* PtAg3 intermetallic (space group Pm-3m, no. 221): r2SCAN volume 16.6 Å³ per atom
* cesium magnesium hydride Cs2MgH4 (space group I4/mmm, no. 139): HSE06 volume 19.8 Å³ per atom [experiment: Cs2MgH4 (Pnma): volume = 23.59 Å³/atom (diffraction)]
* Au2 Hg1 S1 Se3 Si1 (space group Cm, no. 8): PET-OMAD-S (machine-learned potential) volume 23.5 Å³ per atom
* TiIrAg2 intermetallic (space group P4/mmm, no. 123): LDA volume 15.1 Å³ per atom
* Ga2 In2 S1 Te3 (space group P3m1, no. 156), (0001) plane strained biaxially by -3%: r2SCAN+D3(BJ) volume 29.4 Å³ per atom
* Ru3Pt intermetallic (space group Pm-3m, no. 221): MS-B86bl volume 13.8 Å³ per atom
* C1 Ge4 Si1 (space group P3m1, no. 156), +0.75% uniaxial strain parallel to [1-100]: PET-MAD-S 1.6 (machine-learned potential) volume 18.7 Å³ per atom
* strontium triarsenide (space group C2/m, no. 12): r2SCAN+D3(BJ) volume 25.4 Å³ per atom
* In1 K1 Se4 Ta1 Tl1 (space group I222, no. 23): PBEsol volume 29.8 Å³ per atom
* molybdenum palladium silicide Mo2PdSi3 (space group Amm2, no. 38): HSE06 volume 13.9 Å³ per atom
* SrIn2O4 (space group Pnma), -1% biaxial strain in the (010) plane: r2SCAN volume 13.1 Å³ per atom [experiment: unstrained SrIn2O4 (Pnma): volume = 13.10 Å³/atom (diffraction)]
* Br2 Cl1 I1 (space group C2/m, no. 12), (001) plane strained biaxially by -1.5%: rVV10 (remark: doubtful: it relaxed to a cell whose proportions differ from the given one's by over 8%) volume 32.1 Å³ per atom
* scandium aluminum carbide ScAl3C3 (space group P63/mmc, no. 194): PBEsol volume 11.5 Å³ per atom [experiment: volume = 11.68 Å³/atom (diffraction)]
* lanthanum palladium zinc silicide LaPdZnSi2 (space group I-4m2, no. 119): r2SCAN volume 18.2 Å³ per atom
* seleninyl fluoride (space group Pca21, no. 29), at 2 gigapascals: r2SCAN+D3(BJ) volume 14.3 Å³ per atom [experiment: SeOF2 (Pca21) at ambient pressure: volume = 16.44 Å³/atom (diffraction)]
* barium radium fluoride Ba3RaF8 (space group Pm-3m, no. 221): r2SCAN+SOC volume 20.3 Å³ per atom
* Br3 Ca1 I3 In2 Pb1 (space group P1, no. 1): r2SCAN+SOC volume 40.8 Å³ per atom
* RhPt5 (space group C2/m), +1.2% uniaxial strain along [100]: SevenNet-0 (machine-learned potential) volume 15.5 Å³ per atom
* lead cadmium tin sulfide Pb2CdSn2S5 (space group R-3m, no. 166), (0001) plane strained biaxially by +1.5%: r2SCAN+rVV10 volume 24.5 Å³ per atom
* Bi3 Ga3 In1 P1 (space group Amm2, no. 38): r2SCAN+D4 volume 30.0 Å³ per atom
* ytterbium cadmium antimonide YbCd2Sb2 (space group P-3m1, no. 164): PBEsol volume 27.3 Å³ per atom
* ZrZnAg intermetallic (space group P4/nmm, no. 129): HSE06 volume 18.5 Å³ per atom
* palladium silicide Pd3Si2 (space group R-3m, no. 166), (0001) plane strained biaxially by -1.2%: HSE06 volume 14.1 Å³ per atom
* C1 Hf1 Te1 Zr1 (space group P63mc, no. 186): OFR2 volume 17.6 Å³ per atom